{"compound": "Al4P3Sb", "space_group": "R3m", "system": "+2.4% uniaxial strain along [0001]", "method": "PBEsol", "remark": "without LO-TO splitting", "highest-frequency Γ mode without LO–TO splitting [1/cm]": 420}
{"compound": "beta-cristobalite SiO2", "space_group": "I-42d, No. 122", "system": "sheared by +2.4% between the [110] and [001] axes", "method": "PBEsol", "remark": "without LO-TO splitting", "highest-frequency Γ mode without LO–TO splitting [1/cm]": 1110, "observed": "unstrained SiO2 (rutile (stishovite), P42/mnm): highest zone-centre phonon = 967 cm⁻¹ (Raman scattering)"}
{"compound": "SnPbGe2", "space_group": "Pmc2_1, No. 26", "method": "HSE06", "remark": "without LO-TO splitting", "highest-frequency Γ mode without LO–TO splitting [1/cm]": 232}
{"compound": "hexagonal-diamond Ge", "system": "[1-100] axis strained uniaxially by +2%", "method": "GFN1-xTB (tight binding)", "remark": "without LO-TO splitting", "highest-frequency Γ mode without LO–TO splitting [1/cm]": 229, "observed": "unstrained Ge (4-layer polytype, P63/mmc): highest zone-centre phonon = 299 cm⁻¹ (powder, Raman)"}
{"compound": "CsH2P", "space_group": "Cm, No. 8", "method": "PBEsol", "remark": "without LO-TO splitting", "highest-frequency Γ mode without LO–TO splitting [1/cm]": 2159}
{"compound": "BaPt4Cd", "space_group": "F-43m, No. 216", "method": "PBEsol", "remark": "without LO-TO splitting", "highest-frequency Γ mode without LO–TO splitting [1/cm]": 206}
{"compound": "HfSnO4", "space_group": "C2/c", "system": "+1.5% biaxial strain in the (100) plane", "method": "PBEsol", "remark": "without LO-TO splitting", "highest-frequency Γ mode without LO–TO splitting [1/cm]": 692}
{"compound": "TiCo2Ge", "space_group": "Fm-3m, No. 225", "system": "-1% biaxial strain parallel to (110)", "method": "PET-OMat-S (machine-learned potential)", "remark": "without LO-TO splitting", "highest-frequency Γ mode without LO–TO splitting [1/cm]": 261}
{"compound": "CdZn3S3Te", "space_group": "P3m1, No. 156", "system": "under an applied pressure of 1 GPa", "method": "Stillinger-Weber (force field)", "remark": "without LO-TO splitting", "highest-frequency Γ mode without LO–TO splitting [1/cm]": 449}
{"compound": "Cd5ZnSe2Te4", "space_group": "P3m1, No. 156", "method": "PET-OMAD-S (machine-learned potential)", "remark": "without LO-TO splitting", "highest-frequency Γ mode without LO–TO splitting [1/cm]": 191}
{"compound": "MnCu4In", "space_group": "F-43m, No. 216", "method": "PET-OMat-S (machine-learned potential)", "remark": "without LO-TO splitting", "highest-frequency Γ mode without LO–TO splitting [1/cm]": 319}
{"compound": "Na4GaI5", "space_group": "I4/m, No. 87", "method": "MACE-MPA-0 (machine-learned potential)", "remark": "without LO-TO splitting", "highest-frequency Γ mode without LO–TO splitting [1/cm]": 118}
{"compound": "SrMg2Zn2", "space_group": "C2/m, No. 12", "method": "r2SCAN", "remark": "without LO-TO splitting", "highest-frequency Γ mode without LO–TO splitting [1/cm]": 248}
{"compound": "MnBeZn2O4", "space_group": "I-42m", "method": "PBEsol", "remark": "without LO-TO splitting", "highest-frequency Γ mode without LO–TO splitting [1/cm]": 663}
{"compound": "Co2FeAl", "space_group": "Fm-3m", "system": "-0.75% uniaxial strain along [111]", "method": "r2SCAN", "remark": "without LO-TO splitting", "highest-frequency Γ mode without LO–TO splitting [1/cm]": 372}
{"compound": "InBr2Cl", "space_group": "P1", "method": "r2SCAN+rVV10", "remark": "without LO-TO splitting", "highest-frequency Γ mode without LO–TO splitting [1/cm]": 258}
{"compound": "Ba2LaTaO6", "space_group": "C2/m, No. 12", "system": "under an applied pressure of 5 GPa", "method": "PET-MAD-S 1.6 (machine-learned potential)", "remark": "without LO-TO splitting", "highest-frequency Γ mode without LO–TO splitting [1/cm]": 797}
{"compound": "BaCu2Al", "space_group": "R-3m", "system": "+2.25% uniaxial strain along [0001]", "method": "r2SCAN", "remark": "without LO-TO splitting", "highest-frequency Γ mode without LO–TO splitting [1/cm]": 318}
{"compound": "La2PbSnO6", "space_group": "R-3, No. 148", "method": "r2SCAN", "remark": "without LO-TO splitting", "highest-frequency Γ mode without LO–TO splitting [1/cm]": 610}
{"compound": "MnGeN2", "space_group": "P63/mmc", "method": "PBEsol", "remark": "without LO-TO splitting", "highest-frequency Γ mode without LO–TO splitting [1/cm]": 692}
{"compound": "Rb2GeF4Br2", "space_group": "I4/mmm, No. 139", "method": "PET-MAD-S 1.6+D3(BJ) (machine-learned potential)", "remark": "without LO-TO splitting", "highest-frequency Γ mode without LO–TO splitting [1/cm]": 587}
{"compound": "Ca4Sn2SeO7", "space_group": "Pm, No. 6", "method": "MACE-MPA-0 (machine-learned potential)", "remark": "without LO-TO splitting", "highest-frequency Γ mode without LO–TO splitting [1/cm]": 531}
{"compound": "Cd4MgZnSe5Te", "space_group": "Cm, No. 8", "system": "-2% biaxial strain parallel to (001)", "method": "HSE06", "remark": "without LO-TO splitting", "highest-frequency Γ mode without LO–TO splitting [1/cm]": 305}
{"compound": "GaAl2Sb3", "space_group": "P3m1", "method": "PET-OMAD-S (machine-learned potential)", "remark": "without LO-TO splitting", "highest-frequency Γ mode without LO–TO splitting [1/cm]": 321}